Calculated properties

crystal & symmetry & case & method & remark & result & lab value \\
\hline
BaPb$_2$Ta$_2$O$_8$ & R3m, no. 160 & - & LDA & - & calculated minimum direct energy gap 3.740 eV & - \\
Ni12AlP3 & P4/mmm & at 12 GPa & r²SCAN & - & average volume per atom 10.0 A^3/atom & - \\
CaSnC$_2$O$_6$ & R$\bar{3}$, no. 148 & (0001) biaxial strain, ε$_∥$ = +3%, ε$_⊥$ = 0 & SCAN & doubtful & electron band mass 1.32 m_0 & - \\
Cs3H2F & I4/mmm & - & PBEsol & - & bulk modulus B 14 GPa & - \\
OsRuFe2P4 & Pm & - & MACE-MPA-0 (machine-learned potential) & - & E$_{form}$ -0.49 eV/atom & - \\
Hf$_3$ScAs$_2$ & P$\bar{4}$m2, no. 115 & - & GAM & - & calculated band gap 0.00 eV & - \\
PtNb$_2$Te$_6$ & C2/m, no. 12 & - & HSE06+D3(BJ) & - & calculated band gap 0.00 eV & - \\
Mn3B4 & Immm & +1% biaxial strain in the (010) plane & r²SCAN & - & average DOS within approximately ±0.2 eV of the Fermi level 0.308 states/eV per atom; spin polarization around the Fermi energy -2.62 %; maximum site-projected spin moment 2.452 μ_B & unstrained Mn3B4 (Immm): ordered moment 2.92 μB (powder, for Mn, Mn at 2(c) site, neutron diffraction) \\
FeCu3C6N6 & P-31m & - & PBEsol & - & average DOS within approximately ±0.4 eV of the Fermi level 0.470 states/eV per atom; spin polarization around the Fermi energy -34.72 %; maximum site-projected spin moment 0.427 μ_B & - \\
AsO2 & Pmna & at 4.5 GPa & r²SCAN+D3(BJ) & - & distance from As to its farthest first-shell neighbor 1.819 Å; volume strain ε$_V$ -5.809 % & - \\
Ti$_4$Ir$_2$Si$_3$Ge & Amm2, no. 38 & - & HSEsol & - & average volume per atom 14.4 A^3/atom & - \\
Ca4AsS2Cl & I4/mmm & - & WC & doubtful & electron band mass 0.39 m_0 & - \\
W$_5$Si$_3$ & I4/mcm, no. 140 & - & HSEsol & - & calculated band gap 0.00 eV & band gap 0 eV (a metal, no gap) \\
SrRu$_2$S$_6$ & P$\bar{3}$1m, no. 162 & - & HSE06 & - & calculated band gap 0.62 eV & - \\
Hf$_2$Pt$_2$Co$_2$ZnGa & P$\bar{4}$m2, no. 115 & uniaxially strained by +2.25% along [110] & MACE-MPA-0 (machine-learned potential) & - & elastic strain energy -3.721 meV atom⁻¹; longitudinal stress in uniaxial tension (+) or compression (−) -2.580 GPa & - \\
PdAuSb$_2$ & P$\bar{3}$m1, no. 164 & under 4 GPa pressure & HSE06 & - & calculated band gap 0.00 eV & - \\
PtZn$_7$Cd & Fmm2, no. 42 & - & r²SCAN+rVV10 & - & average volume per atom 14.5 A^3/atom & - \\
Sr$_2$CoGe & R3m, no. 160 & - & PBEsol & doubtful & ⟨v$_F$⟩ 2.600 10⁵ m/s & - \\
Sc$_3$Au$_2$Zn$_2$In$_2$ & Cm, no. 8 & - & vdW-DF3-opt2 & - & average volume per atom 19.0 A^3/atom & - \\
Al2Ga2BP5 & R3m & R3m order with 14% unlike pairs & r²SCAN & - & average volume per atom 18.7 A^3/atom & - \\
Ti$_5$IrGa$_2$ & I4/mmm, no. 139 & - & MS-B86bl & - & E$_{form}$ -0.53 eV/atom & - \\
Ag$_2$SnSe$_3$ & Cmc2$_1$, no. 36 & (001) biaxial strain, ε$_∥$ = -4.5%, ε$_⊥$ = 0 & HSE06 & - & calculated minimum direct energy gap 0.841 eV & - \\
HfZr3P4 & P-3m1 & P-3m1 order with 20% unlike pairs & vdW-DF-C09 & - & average DOS within approximately ±0.4 eV of the Fermi level 0.305 states/eV per atom & - \\
CdGa$_4$P$_4$S & R3m, no. 160 & (10$\bar{1}$0) biaxial strain, ε$_∥$ = +1.5%, ε$_⊥$ = 0 & PET-OMAD-S (machine-learned potential) & - & elastic strain energy 5.247 meV atom⁻¹; direction-averaged in-plane stress σ$_{ip}$ (positive for tension) 2.579 GPa & - \\